Calculated properties

We ran DFT (LDA) on Ge5Sn in I-4m2 (+1.5% uniaxial strain along [001], other dimensions held) and found that its density of states within about 0.2 eV of the Fermi level is 0.055 states/eV per atom, its energy relative to the unstrained cell is 1.730 meV/atom and its uniaxial stress, positive in tension is 1.524 GPa.

When IrPt2 in Immm (+1% biaxial strain in the (001) plane) is calculated with DFT (LDA) (remark: doubtful: the average over energy may be far from the value at the Fermi level itself, and can even change the other way), the density of states within about 0.2 eV of the Fermi level is 1.731 states/eV per atom.

When VNbCP in P-6m2 ((10-10)-plane biaxial strain: -0.8%) is calculated with MS2 (remark: doubtful: the k-mesh, or the interpolation on it, may be too coarse), the density of states within about 0.2 eV of the Fermi level is 0.356 states/eV per atom.

When β′-ZnAg in Pm-3m is calculated with DFT-PBEsol, the density of states within about 0.2 eV of the Fermi level is 0.243 states/eV per atom, the mean Fermi velocity is 14.66 10⁵ m/s, the shear modulus (Hill average) is 26.95 GPa, the Young's modulus (Hill average) is 74.96 GPa, the elastic constant C11 is 121.2 GPa and the elastic constant C12 is 110.7 GPa. Measurements on it find a C11 of 101.9 GPa (ultrasonic pulse-echo data of Matsuo 1980).

We ran DFT-PBE on B<sub>4</sub>N<sub>3</sub>As in Pmm2 and found that its density of states within about 0.2 eV of the Fermi level is 0.037 states/eV per atom.

When Mo3Al5 in P4/mmm (+4.5% shear strain between [110] and [001]) is calculated with DFT-PBE, the density of states within about 0.2 eV of the Fermi level is 0.702 states/eV per atom, the energy relative to the unstrained cell is 7.693 meV/atom and the shear stress is 3.548 GPa.

We ran DFT-r2SCAN on CoZrF<sub>6</sub> in Fm-3m (keeping the CrZrF<sub>6</sub> lattice) and found that its density of states within about 0.2 eV of the Fermi level is 0.925 states/eV per atom, its spin polarisation near the Fermi level is -100 % and its largest spin moment on one atom is 2.786 μB.

We ran DFT-r2SCAN on NbO<sub>2</sub> in P4<sub>2</sub>/mnm (keeping the VO<sub>2</sub> lattice) and found that its density of states within about 0.2 eV of the Fermi level is 0.467 states/eV per atom.

When CeB3C3 in R3m is calculated with DFT-PBEsol (remark: doubtful), the density of states within about 0.2 eV of the Fermi level is 0.531 states/eV per atom and the spin polarisation near the Fermi level is 19.51 %.

We ran PBE+D3(BJ) on Fe<sub>2</sub>SeTe in P4/nmm and found that its density of states within about 0.2 eV of the Fermi level is 0.707 states/eV per atom, its spin polarisation near the Fermi level is 19.85 % and its largest spin moment on one atom is 1.856 μB.

When SnGe in Imm2 (+2% uniaxial strain along [010]) is calculated with DFT-PBEsol, the density of states within about 0.2 eV of the Fermi level is 0.094 states/eV per atom, the energy relative to the unstrained cell is 2.467 meV/atom and the uniaxial stress, positive in tension is 1.443 GPa.

We ran DFT (LDA) on In<sub>2</sub>AuGaP<sub>4</sub> in Pmm2 ((100)-plane biaxial strain: -1.2%) and found that its density of states within about 0.2 eV of the Fermi level is 0.361 states/eV per atom.

When Mo<sub>3</sub>Fe<sub>3</sub>Al<sub>2</sub>C<sub>2</sub> in P-4m2 (pressure: 4 GPa) is calculated with LAK, the density of states within about 0.2 eV of the Fermi level is 0.559 states/eV per atom, the spin polarisation near the Fermi level is -35.25 % and the largest spin moment on one atom is 2.640 μB.

When ZrSiSe<sub>4</sub> in Cmmm is calculated with r2SCAN+rVV10, the density of states within about 0.2 eV of the Fermi level is 0.148 states/eV per atom.

We ran DFT (LDA) on Ag<sub>5</sub>PdSn<sub>2</sub> in Pmm2 and found that its density of states within about 0.2 eV of the Fermi level is 0.282 states/eV per atom.

We ran DFT (LDA) on TiNbMoN<sub>3</sub> in P3m1 and found that its density of states within about 0.2 eV of the Fermi level is 0.441 states/eV per atom.

When PdNiSi<sub>2</sub> in P4mm (pressure: 3 GPa) is calculated with DFT-r2SCAN, the density of states within about 0.2 eV of the Fermi level is 0.259 states/eV per atom and the mean Fermi velocity is 6.682 10⁵ m/s.

We ran DFT-PBEsol on Mo4MnFeB4 in P4/m and found that its density of states within about 0.2 eV of the Fermi level is 0.474 states/eV per atom, its spin polarisation near the Fermi level is -15.79 % and its largest spin moment on one atom is 1.812 μB.

We ran DFT-PBEsol on Ti<sub>2</sub>TaNbRu<sub>4</sub> in P4/mmm (remark: doubtful) and found that its density of states within about 0.2 eV of the Fermi level is 0.822 states/eV per atom.

When BaHfAg2Sb4 in P4mm is calculated with DFT-PBEsol, the density of states within about 0.2 eV of the Fermi level is 0.402 states/eV per atom.

We ran DFT-r2SCAN on Ag<sub>2</sub>CuAl<sub>2</sub> in Immm ((001)-plane biaxial strain: +1%) and found that its density of states within about 0.2 eV of the Fermi level is 0.287 states/eV per atom.

When VH in Fm-3m (keeping the NiH lattice) is calculated with DFT-PBE, the density of states within about 0.2 eV of the Fermi level is 0.678 states/eV per atom and the mean Fermi velocity is 3.680 10⁵ m/s.

We ran MS2 on CoZrH<sub>3</sub> in Cmcm (FM state) and found that its density of states within about 0.2 eV of the Fermi level is 0.334 states/eV per atom and its spin polarisation near the Fermi level is -59.12 %.

When HfWCN in P3m1 is calculated with LAK, the density of states within about 0.2 eV of the Fermi level is 0.337 states/eV per atom and the mean Fermi velocity is 4.125 10⁵ m/s.